Calculated properties

Crystal & Space group & System & Method & Theoretical band-gap energy [eV] & lab value \\
\hline
monoclinic MoNb$_2$W$_8$ & #12 & (100)-oriented surface, 15.6 Å thin film & HSE06 & 0.00 & - \\
hexagonal Cr$_2$Mo & #194 & (10-10)-oriented surface, 4.1 Å thin film & r2SCAN & 0.00 & - \\
BaPdO3 & C2/m & (110) surface, 9.7 Å film & PBEsol & 1.36 & - \\
tetragonal Hg$_2$Te$_5$Zn$_3$ & #119 & (100)-oriented surface, 6.6 Å thin film & PBEsol & 0.97 & - \\
orthorhombic Pb$_4$Se$_3$Te & #44 & (100)-oriented surface, 9.3 Å thin film & HSE06 & 0.89 & - \\
orthorhombic trinickel boride & #63 & - & HSEsol & 0.00 & Ni3B (Pnma): band gap = 0 eV (a metal, no gap) \\
tetragonal GaMgPd$_2$Sr & #119 & (100)-oriented surface, 4.2 Å thin film & HSE06 & 0.00 & - \\
TiNbO4 & I41md & (110) surface, 4.7 Å film & HISS & 0.00 & - \\
CuAl5 & P4/mmm & (101) surface, 8.2 Å film & HISS & 0.00 & - \\
Sn2Se3 & Pnma & (001) surface, 7.1 Å film & HSE06 & 1.39 & - \\
orthorhombic Cu$_2$S$_2$SeSn & #36 & - & r2SCAN+SOC & 0.00 & - \\
tetragonal IrRhW$_2$ & #139 & (100)-oriented surface, 5.8 Å thin film & r2SCAN+D3(BJ) & 0.00 & - \\
tetragonal FeTa$_5$ & #123 & (110)-oriented surface, 6.7 Å thin film & PBEsol & 0.00 & - \\
orthorhombic AlAs$_4$Ga$_3$ & #42 & - & HSE06 & 1.65 & Ga0.75Al0.25As (alloy, F-43m): band gap = 1.81 eV (film, 300 K, direct, reflectivity) \\
InAs & P42/mnm & (001) surface, 8.6 Å film & HSE06 & 1.34 & bulk InAs (zinc blende, F-43m): band gap = 0.42 eV \\
cubic BiP$_3$Y$_4$ & #221 & - & PBEsol & 0.00 & - \\
cubic Be$_4$Ge$_3$Li$_8$Sn & #215 & - & HSEsol & 0.45 & - \\
orthorhombic Ge$_2$MoSi$_2$W & #38 & (010)-oriented surface, 4.6 Å thin film & HSE06 & 0.00 & - \\
hexagonal MnNi$_6$Pd & #187 & - & optB86b-vdW & 0.00 & - \\
monoclinic Ca$_3$Ge$_4$Zn$_2$ & #12 & (010)-oriented surface, 6.3 Å thin film & HISS & 0.00 & - \\
monoclinic AlAsGeSr$_2$ & #11 & - & HISS & 0.82 & - \\
monoclinic Mo$_8$Ta$_3$ & #12 & - & r2SCAN & 0.00 & - \\
monoclinic As$_4$MoTa & #10 & - & LDA & 0.00 & - \\
hexagonal Cu$_2$LaMg & #194 & (10-10)-oriented surface, 7.9 Å thin film & HSE03 & 0.00 & - \\
BaMgAsH & P3m1 & - & vdW-DF-cx & 1.76 & - \\
HfZr2TiO8 & C222 & - & GW (G0W0@r2SCAN) & 4.98 & - \\
tetragonal MnNb$_2$Ta$_2$ & #139 & (101)-oriented surface, 12.4 Å thin film & HISS & 0.00 & - \\
tetragonal FeGaNbNi & #119 & (100)-oriented surface, 5.8 Å thin film & HSE06 & 0.00 & - \\
monoclinic Fr$_2$I$_5$Na$_3$ & #12 & (010)-oriented surface, 4.9 Å thin film & HSE06 & 4.49 & - \\
tetragonal BiNSTh$_2$ & #119 & - & HSE06 & 0.28 & - \\
Ag$_3$Al & - & (11-20)-oriented slab, film thickness ~9 Å & HSE12s & 0.00 & - \\
tetragonal FeNb$_2$Pd & #123 & (110)-oriented surface, 7.9 Å thin film & HSE06 & 0.00 & - \\